BaZrO3 (space group I4/mcm), La substituting for Zr, 1 in 6
functional: DFT-PBE
unit-cell edge length a: 6.024 Å
unit-cell edge length c: 8.655 Å
⟨dNN⟩ (dopant site, 6-fold coordination): 2.351 Å
volume change per atom: 4.079 %

Cd2Hg2SSe3 (space group No. 6)
functional: DFT-PBEsol
remark: doubtful
modulus of rigidity (Hill average): 13.41 GPa
Young's modulus (Voigt–Reuss–Hill average): 37.12 GPa
Poisson's ratio (Voigt–Reuss–Hill average): 0.384
polycrystalline longitudinal elastic wave velocity vl: 3.262 km s⁻¹
transverse wave speed cT in a polycrystalline solid: 1.415 km s⁻¹
Debye temperature from elastic wave velocities: 157.2 K

AuGa (space group Pnma), (010) surface, 7.5 Å film
functional: DFT-r2SCAN
calculated VBM–CBM gap: 0.0 eV
experiment: bulk AuGa (Pnma): band gap 0 eV (a metal, no gap)

ordered InBr0.5I0.5 (space group No. 12)
functional: DFT-PBE
electron effective mass: 0.19 mₑ

Sr4Hf2ZrTiO12 (space group No. 83)
functional: DFT-HSE06
calculated VBM–CBM gap: 4.3 eV

SnGe (space group Pmma), (001) surface, 12.5 Å film, hydrogen-capped
functional: DFT-PBE
nucleus-to-nucleus film thickness excluding hydrogen atoms: 10.64 Å
minimum pair distance r_min (H atoms omitted): 2.578 Å

FeGa (space group No. 221), lead substituting for gallium, 1 in 16
functional: DFT-PBEsol
ΔE_sub: 2.4 eV

Pb3Sn, (0001)-oriented film, about 11 Å thick, with Cu for the outermost Pb
functional: DFT (LDA)
calculated VBM–CBM gap: 0.0 eV

HgZnBiBr (space group P3m1), (11-20) surface, 7.0 Å film
functional: DFT-PBEsol
electron affinity (EA): 4.1 eV

Cd4Se2STe (space group No. 6)
functional: DFT-PBEsol
modulus of rigidity (Hill average): 15.67 GPa
Young's modulus (Voigt–Reuss–Hill average): 42.69 GPa
highest Γ-point phonon frequency of the simulation cell: 262.3 1/cm
ΔE_mix vs. Pmm2 Cd4Se3Te and Pmm2 Cd4S3Te: 2.967 meV per atom
Poisson's ratio (Voigt–Reuss–Hill average): 0.362
polycrystalline longitudinal elastic wave velocity vl: 3.601 km s⁻¹

CsCl-type CoSi
functional: DFT-PBE
unit-cell edge length a: 2.784 Å

In2GaP3(100) slab (space group No. 119), 8.2 Å film
functional: HSE06@PBE
calculated smallest valence-to-conduction band gap at the same k-point: 1.903 eV

BiSbSeTe2 (space group No. 12), two-dimensional crystal, 2 layers
functional: DFT (LDA)
ionization energy: 5.2 eV

hcp Y
functional: DFT-PBE
mean density of states in a window of roughly ±0.2 eV centred on EF: 1.943 states/eV per atom
average Fermi velocity: 2.593 10⁵ m/s

InGaAl2P4(11-20) slab (space group No. 160), 7.9 Å film
functional: DFT-r2SCAN
electron affinity (EA): 4.1 eV

CdHgSeTe (space group No. 156)
functional: DFT-PBE
formation energy per atom: -0.4 eV per atom

NbW2 (space group I4/mmm), neutral Nb vacancy, under -1.6% of biaxial strain in the (001) plane, 27-atom cell
functional: DFT-PBE
mean density of states in a window of roughly ±0.4 eV centred on EF: 0.643 states/eV per atom

ordered Si2.5Ge0.5C2 (space group No. 8), bismuth substituting for silicon (site 2 of 5), 1 in 15
functional: DFT-PBE
ΔE_sub: 4.7 eV

Ta2VC3 (space group No. 71)
functional: DFT-PBE
density: 11.72 g/cm3
mean distance to the closest neighbouring atom: 2.175 Å
unit-cell edge length a: 3.107 Å
b-axis lattice constant: 4.403 Å
unit-cell edge length c: 9.300 Å
average distance between Ta and its 6 nearest neighbours: 2.207 Å

NaNO2 (space group Imm2), (010) surface, 10.8 Å film
functional: BLYP
remark: doubtful: it includes the strain energy of another functional's geometry
surface formation energy: 0.4 J/m²

TiNbCo4 (space group F-43m)
functional: DFT-PBE
mean density of states in a window of roughly ±0.4 eV centred on EF: 1.523 states/eV per atom
spin polarization around the Fermi energy: -11.05 %
highest spin moment of any atom: 0.425 Bohr magnetons

C15 ZrMo2 (space group No. 227), neutral molybdenum vacancy, 24-atom cell, Mo-rich
functional: PET-MAD-S 1.6 (machine-learned potential)
energy of formation: 3.1 eV

WPtTe4 (space group No. 11)
functional: DFT-PBE
calculated VBM–CBM gap: 0.0 eV

ordered Zr0.5Ti0.5O2(100) slab (space group No. 51), 5.8 Å film
functional: DFT-r2SCAN
electron affinity (EA): 4.1 eV

GaSc3SeTe5 (space group No. 6)
functional: SevenNet-0 (machine-learned potential)
highest Γ-point phonon frequency of the simulation cell: 214.2 1/cm

TiMoN(100) slab (space group No. 119), 6.4 Å film
functional: DFT (LDA)
remark: doubtful: it includes the strain energy of another functional's geometry
surface formation energy: 2.4 J/m²

Sn3Bi2(0001) slab (space group No. 164), 21.0 Å film
functional: DFT-PBE
remark: doubtful: the k-mesh, or the interpolation on it, may be too coarse
mean density of states in a window of roughly ±0.2 eV centred on EF: 0.491 states/eV per atom

Mo2Ga5(100) slab (space group No. 127), 9.1 Å film
functional: DFT (LDA)
mean density of states in a window of roughly ±0.2 eV centred on EF: 0.524 states/eV per atom

ordered Hf0.75Zr0.25N (space group No. 47), neutral interstitial carbon, 32-atom cell, from the pure elements
functional: PET-OMAD-S (machine-learned potential)
energy of formation: 4.5 eV

SrCa2F6 (space group Immm)
functional: PBE+D3(BJ)
electron effective mass: 0.54 mₑ

Sb2SeTe2 (space group No. 160), two-dimensional crystal, 1 layer
functional: HSE06@PBE
calculated VBM–CBM gap: 1.2 eV
experiment: bulk Sb2SeTe2 (alloy, R-3m): band gap 0.42 eV (98 K, FTIR)

GaAl2N3(010) slab (space group No. 44), 14.1 Å film
functional: BLYP
electron affinity (EA): 3.0 eV